Benchmark for M-TbTaO4

Band gap: calculated: DFT (r2SCAN) 0.51 eV; HISS 5.84 eV; HSE12 5.32 eV; hybrid DFT (HSE06) 4.56 eV | expt.: 4.0 eV (optical transmittance)